Computed values

MgB2H8 (P-3m1) was studied in PBE+D3(BJ) (remark: without LO-TO splitting), where its highest zone-center phonon equals 2611 cm-1.
ZrSi2Ge3 (I-4m2) was studied in PBEsol (remark: without LO-TO splitting), where its highest zone-center phonon equals 359 cm-1.
Within RPBE, YPb3 (Pm-3m) (remark: without LO-TO splitting) is found to have a highest zone-center phonon of 110 cm-1.
rock salt lead telluride (-0.75% uniaxial strain along [111]) was studied in PBE (remark: without LO-TO splitting), where its highest zone-center phonon equals 30 cm-1. Measurements on unstrained PbTe (Fm-3m) find a highest zone-centre phonon of 31.7 cm⁻¹ (a transverse optical mode, at 300 K).
Within rigid-ion Morse (force field), rutile tin dioxide (P42/mnm) (+3% uniaxial strain along [001]) (remark: without LO-TO splitting) is found to have a highest zone-center phonon of 852 cm-1. Measurements on unstrained SnO2 (rutile, P42/mnm) find a highest zone-centre phonon of 782 cm⁻¹ (single crystal, B2g, Raman active).
Within PET-OMat-S (machine-learned potential), hafnium monosilicide (Cmmm) (on the lattice of TiSi) (remark: without LO-TO splitting) is found to have a highest zone-center phonon of 408 cm-1.
HfSc3N4 (Pm-3m) was studied in PBEsol (remark: without LO-TO splitting), where its highest zone-center phonon equals 538 cm-1.
Within PET-OMat-S (machine-learned potential), MnFe3Ge8 (C222) (remark: without LO-TO splitting) is found to have a highest zone-center phonon of 302 cm-1.
Within PBEsol, sodium molybdate (Fd-3m) (remark: without LO-TO splitting) is found to have a highest zone-center phonon of 891 cm-1. When it is measured, the highest zone-centre phonon is 888 cm⁻¹ (cubic spinel, powder, 300 K, Raman spectroscopy).
Within MACE-MPA-0 (machine-learned potential), MgZnAl4O8 (F-43m) (remark: without LO-TO splitting) is found to have a highest zone-center phonon of 727 cm-1.
A sheet of In2TeSe (+2% uniaxial strain in its plane, at right angles to a shortest lattice vector) was studied in SevenNet-l3i5 (machine-learned potential) (remark: without LO-TO splitting), where its highest zone-center phonon equals 192 cm-1.
CaC2-type barium peroxide (+1.6% biaxial strain in the (100) plane) was studied in PBE+D3(BJ) (remark: without LO-TO splitting), where its highest zone-center phonon equals 872 cm-1. Measurements on unstrained BaO2 (I4/mmm) find a highest zone-centre phonon of 843 cm⁻¹ (powder, Raman).
Within PET-OMAD-S (machine-learned potential), GaAl2AsSb2 (P3m1) (remark: without LO-TO splitting) is found to have a highest zone-center phonon of 327 cm-1.
CdZnTe2 (R3m) (-2.4% biaxial strain in the (0001) plane) was studied in bond-order (force field) (remark: without LO-TO splitting), where its highest zone-center phonon equals 234 cm-1.
Within PBEsol, Ag2CoAl (P4/mmm) (at 2 GPa) (remark: without LO-TO splitting) is found to have a highest zone-center phonon of 281 cm-1.
AlB2-type yttrium disilicide (+1% biaxial strain in the (0001) plane) was studied in PBEsol (remark: without LO-TO splitting), where its highest zone-center phonon equals 395 cm-1.